Computed values

With r2SCAN+rVV10, we obtain for CuSn₃O₄ (P4mm) (+1% equibiaxial strain in (001)) a strain normal to the (001) plane of -1.074 %.
Calculations on InSe (C2/m) (+2% uniaxial strain along [100], other dimensions held) with HISS yield a calculated band gap of 2.2 eV. When unstrained InSe (phase not stated) is measured, the band gap is 1.2 eV.
With PET-MAD-S 1.6 (machine-learned potential), we obtain for Ge₂W (I4/mmm) a volume of 15 Å³ per atom.
With DFT (PBEsol), we obtain for YW₄Cu₃O₁₂ (Im-3) (cell parameters taken from YCr₄Cu₃O₁₂) a density of states within about 0.4 eV of the Fermi level of 0.393 states/eV per atom, a shear modulus (Hill average) of 44.39 GPa, a Young's modulus (Hill average) of 128.7 GPa, an elastic constant C11 of 649.4 GPa, an elastic constant C12 of 309.2 GPa and an elastic constant C44 of 9.40 GPa.
Calculations on SrSnO₃ (Imma) (+1.2% strain applied along the [010] axis) with HSE06 hybrid DFT yield a volume of 13 Å³ per atom. Experimentally, unstrained SrSnO3 (Pnma) has a volume of 13.07 Å³/atom (diffraction).
With r2SCAN meta-GGA, we obtain for Mo₂CoNiSi₂ (F-43m) a calculated band gap of 0.0 eV.
Calculations on LaInGa (P6₃/mmc) (cell parameters taken from LaHgGa) with HSE06 hybrid DFT yield a calculated band gap of 0.0 eV.
With r2SCAN meta-GGA, we obtain for Ga2PAs (P-3m1) a density of states within about 0.4 eV of the Fermi level of 0.348 states/eV per atom.
Calculations on β-Nb₂C with DFT (PBEsol) yield a density of states within about 0.2 eV of the Fermi level of 0.437 states/eV per atom.
With DFT (PBEsol), we obtain for Co₈Fe₄AlSi₃ (Pm-3m) ((001) biaxial strain, ε∥ = +3%, ε⊥ = 0) a mean distance to the nearest neighbour of 2.440 Å, a shortest distance from Fe to its first shell of neighbours of 2.422 Å and a longest distance from Fe to its first shell of neighbours of 2.475 Å.
Calculations on NbAu₂ (P6/mmm) (+1% equibiaxial strain in (0001)) with DFT (PBEsol) yield a volume of 17 Å³ per atom. In experiments on unstrained NbAu2 (P6/mmm), the volume is 16.69 Å³/atom (diffraction).
With SG4, we obtain for LaAg₂Ga₂ (I4/mmm) a density of states within about 0.2 eV of the Fermi level of 0.560 states/eV per atom.
Calculations on W2AlPt (Pmmm) with r2SCAN meta-GGA yield a density of 16.02 g/cm³, a mean distance to the nearest neighbour of 2.599 Å, a lattice constant a of 2.735 Å, a lattice constant b of 4.242 Å, a lattice constant c of 5.270 Å and a mean distance from the Al site to its 12 nearest neighbours of 2.782 Å.
Calculations on antiperovskite Ca3SnO (Pm-3m) (-0.75% biaxial strain in the (110) plane) with SevenNet-l3i5 (machine-learned potential) yield an energy relative to the unstrained cell of 0.918 meV/atom and a mean in-plane stress, positive in tension of -0.869 GPa.
Calculations on LaCoSi₂ (Cmcm) with HSE06 hybrid DFT yield a density of states within about 0.2 eV of the Fermi level of 0.361 states/eV per atom, a spin polarisation near the Fermi level of 4.90 % and a largest spin moment on one atom of 1.067 μB.
Calculations on CdHgSSe (P3m1) (-1.6% biaxial strain in the (0001) plane) with TPSS yield a volume of 28 Å³ per atom.
With r2SCAN meta-GGA, we obtain for TiMoRuIr₅ (Pmm2) an energy of formation of -0.5 eV per atom.
Calculations on BaBiSeS (R3m) with mBEEF yield an energy of formation of -1.1 eV per atom.
Calculations on MgRh₄In₃ (Cmmm) with r2SCAN meta-GGA yield a density of states within about 0.2 eV of the Fermi level of 0.192 states/eV per atom.
With DFT (PBEsol), we obtain for Ga5AlP2As4 (Pmm2) a lowest optical phonon at the zone centre (negative if imaginary) of 56.00 cm⁻¹.
With MACE-MPA-0 (machine-learned potential), we obtain for GeN (Pnnm) a bulk modulus of 87 GPa.
Calculations on Mg2Zn3STe4 (R3m) with MS2 yield a mean electron mass of 0.21 electron masses.
With BEEF-vdW, we obtain for Mg₃Pt₂Ga₄ (C2/m) an energy of formation of -0.5 eV per atom.
With PBEsol+DMFT, we obtain for W₂CoPd₄Cu (P4/mmm) a largest lasting moment of a d shell in the paramagnet of 0.410 μB, a largest instantaneous moment of a d shell of 1.517 μB and a mass enhancement of the quasiparticles of 1.105.
Calculations on IrGa (Pnma) (cell parameters taken from IrSi) with SCAN yield a reflectance at 589 nm of 49.62 %, a refractive index at 589 nm of 2.749, an extinction coefficient at 589 nm of 2.788, a refractive index at 193 nm of 2.128 and an extinction coefficient at 193 nm of 1.790.
Calculations on PtNi7Ge4 (P-3m1) with r2SCAN meta-GGA yield a lattice constant a of 4.003 Å, a lattice constant c of 10.35 Å, a density of 10.37 g/cm³ and a mean distance to the nearest neighbour of 2.389 Å.
Calculations on Zn₂MnWO₆ (P2₁/c) with r2SCAN meta-GGA yield a largest spin moment on one atom of 4.398 μB.
With DFT (PBEsol), we obtain for VAu3 (Pm-3m) a bulk modulus of 162 GPa.
With vdW-DF-cx, we obtain for CoPt₃ (Pm-3m) (+1% equibiaxial strain in (110)) a volume of 14 Å³ per atom. Experiment gives unstrained CoPt3 (Pm-3m) a volume of 14.06 Å³/atom (diffraction).
With DFT-LDA, we obtain for SrB₂PtO₆ (R-3) (-3.6% equibiaxial strain in (0001)) a hole mass (harmonic mean over directions) of 2.129 m_e, an energy relative to the unstrained cell of 19.90 meV/atom and a mean in-plane stress, positive in tension of -8.008 GPa.
Calculations on YSc₂Al₂N₅ (C2/m) with HSE06 hybrid DFT yield a calculated band gap of 1.9 eV.
With PET-MAD-S 1.6 (machine-learned potential), we obtain for ScTi₅N₆ (C2/m) a lowest optical phonon at the zone centre (negative if imaginary) of 190.8 cm⁻¹.